When h-BN (P63/mmc) (+3% biaxial strain in the (0001) plane) is calculated with r2SCAN+rVV10, the atomic volume is 9 Å³ per atom. Experiment gives unstrained BN (P63/mmc) a volume of 9.04 Å³/atom (diffraction).
We ran PET-MAD-S 1.6 (machine-learned potential) on Sr₂NCl (R3̄m) ((0001) biaxial strain, ε = -1.5%) and found that its atomic volume is 23 Å³ per atom. Experiment gives unstrained Sr2NCl (R-3m) a volume of 22.81 Å³/atom (diffraction).
We ran r2SCAN+rVV10 on trigonal Te and found that its atomic volume is 34 Å³ per atom. When it is measured, the volume is 34.00 Å³/atom (diffraction).
When ordered ScSbSe₀.₅Te₂.₅ (Pm) is calculated with PBE+D3(BJ), the atomic volume is 29 Å³ per atom.